Computed values

* CoPdPt [I4mm, no. 107]: MACE-MPA-0 (machine-learned potential) volume 14.2 Å³ per atom
* AsGaIn3P3 [Pmm2, no. 25]: PET-OMat-S+D3(BJ) (machine-learned potential) volume 24.8 Å³ per atom
* LaYO3 (lanthanum yttriate) [P3m1, no. 156], uniaxial strain ε = +1.2% along [1-100]: DFT-LDA calculated smallest direct gap 4.310 eV
* delta′-niobium(III) nitride, under biaxial strain of +2% in the (0001) plane: PET-OMat-S (machine-learned potential) volume 11.2 Å³ per atom; vs experimental value: unstrained NbN (P63/mmc): volume = 10.55 Å³/atom (diffraction)
* Pb2ZrTiO6 (lead zirconate titanate 50/50) [P4/mmm, no. 123]: mBJ (remark: doubtful) electron effective mass 0.99 electron masses
* Nb3Cr2N5 [C2/m]: DFT (PBE) (remark: without LO-TO splitting) highest zone-center phonon 563 cm⁻¹
* Ge4S7Se [R3m]: PET-OMAD-S (machine-learned potential) formation energy -0.27 eV per atom
* beta-GaHO2 [Pmn21, no. 31], under biaxial strain of +2% in the (001) plane: DFT (PBEsol) volume 8.1 Å³ per atom; vs experimental value: unstrained GaHO2 (Pnma): volume = 8.21 Å³/atom (303 K, diffraction)
* AgAuPdSn [R-3m, no. 166]: MACE-MPA-0 (machine-learned potential) lowest optical phonon at the zone centre (negative if imaginary) 26.90 cm⁻¹
* 4H-carborundum, at 2 GPa: RPBE volume 10.6 Å³ per atom; vs experimental value: SiC (R3m) at ambient pressure: volume = 10.33 Å³/atom (diffraction)
* B2Fe3Ni [Fmm2, no. 42]: DFT-LDA magnetic moment 0.69 μB per atom
* ordered Mg0.25Zn0.75O [P4/mmm, no. 123]: HSE06 hybrid DFT calculated band gap 3.13 eV; vs experimental value: Mg0.25Zn0.75O (alloy, P63mc): band gap = 3.83 eV (film, optical absorption)